Calculations on orthorhombic barium titanate (BaTiO3) (Amm2, No. 38) with PBEsol+U (remark: doubtful) yield a mean atomic volume of 13.0 Å^3/atom. Experimentally, it has a volume of 12.85 Å³/atom (diffraction).

Calculations on orthorhombic Nb2V2CN3 (Imm2, No. 44) (+3% uniaxial strain along [001]) with r2SCAN+rVV10 yield a mean atomic volume of 10.0 Å^3/atom.

With PBEsol, we obtain for ScInO2Se (P2/m) (at 15 GPa) a mean atomic volume of 14.6 Å^3/atom.

With r2SCAN, we obtain for monoclinic NiPdGeSi (Pm, No. 6) a mean atomic volume of 14.0 Å^3/atom.

With optB88-vdW, we obtain for pyrite-type CdS2 (Pa-3, No. 205) (+3% uniaxial strain along [111]) a mean atomic volume of 22.1 Å^3/atom.

With PBE, we obtain for trigonal ordered Ge0.25Si0.75 (P3, No. 143) a mean atomic volume of 21.3 Å^3/atom.

With PET-OMat-S (machine-learned potential), we obtain for W2MoO9 (Cmmm) (-3% biaxial strain in the (010) plane) a mean atomic volume of 14.7 Å^3/atom.

With PBE+U, we obtain for trigonal Ag2MnV3O8 (P31c, No. 159) a mean atomic volume of 13.2 Å^3/atom.